Simulation summary

[GGA-PBEsol] ordered SrNiSn0.5Si1.5 (Cm, monoclinic), uniaxially strained by +1.5% along [100], zero transverse strain: average DOS within approximately ±0.4 eV of the Fermi level = 0.459 states/eV per atom, energy relative to the unstrained structure = 1.607 meV/atom, σ (uniaxial, tension positive) = 1.724 GPa
[r²SCAN+rVV10] monoclinic benzene (C6H6): calculated Eg^dir = 4.685 eV
[r²SCAN] TiAu4 (Pnma), -0.75% biaxial strain in the (001) plane: unit-cell parameter a = 4.943 Å, unit-cell parameter b = 4.780 Å, length of lattice vector c = 14.27 Å, density ρ = 16.46 g/cm^3, avg. NN distance rNN = 2.789 Å, distance from gold to the closest atom in its first coordination shell = 2.752 Å
[HSE] ScAgV2O7 (C2, monoclinic), uniaxially strained by -1.6% along [100]: calculated band-gap energy = 3.42 eV
[PET-OMat-S (machine-learned potential)] NaMnO2 (P2/c), -0.75% uniaxial strain along [001]: V/N = 11.3 Å3/atom [experiment: unstrained NaMnO2 (C2/m): volume 10.70 Å³/atom (diffraction)]
[MACE-MPA-0 (machine-learned potential)] InSe2 (P-3m1, trigonal): V/N = 25.8 Å3/atom
[TM] WTiNb2O8 (Cm, monoclinic) (remark: doubtful: it includes the strain energy of another functional's geometry): formation enthalpy = -2.51 eV atom⁻¹
[LDA] dhcp Al (P63/mmc): average DOS within approximately ±0.2 eV of the Fermi level = 0.397 states/eV per atom, Fermi-surface average of vF = 13.05 10⁵ m/s
[GGA-PBEsol] ordered Mg1.5Cd0.5Ag (P4/mmm, tetragonal) (remark: without LO-TO splitting): ω_max(Γ) = 247 cm⁻¹
[r²SCAN] ordered Ga0.6Al0.4P0.8As0.2 (R3m, rhombohedral), biaxially strained by +1.5% in the (0001) plane: calculated Eg^dir = 1.677 eV
[GGA-PBEsol] Sc8Fe3RuPd4 (I4/mmm, tetragonal), uniaxially strained by +1% along [001], zero transverse strain: calculated band-gap energy = 0.00 eV
[GGA-PBEsol] MgCd2Te3 (Cc, monoclinic): CBM effective mass = 0.10 m_e
[DD-r²SCANH] C14H16N2O6 (P-1, triclinic), under 8 GPa: calculated Eg^dir = 3.001 eV
[GGA-PBEsol] Sc8HfP6 (R-3, rhombohedral), under 1.5 GPa: average DOS within approximately ±0.4 eV of the Fermi level = 0.467 states/eV per atom, GH = 45.87 GPa, Hill Young's modulus EH = 115.4 GPa, elastic stiffness c11 = 153.3 GPa, elastic stiffness c12 = 61.41 GPa, elastic stiffness c13 = 60.16 GPa
[r²SCAN] CoNiIn12 (I4/mmm, tetragonal), biaxially strained by +0.75% in the (110) plane: strain component in the direction normal to (110) = -0.601 %
[r²SCAN] FeBiO4 (I4_1/a, tetragonal), under 6 GPa: magnetic moment per atom = 0.51 Bohr magnetons per atom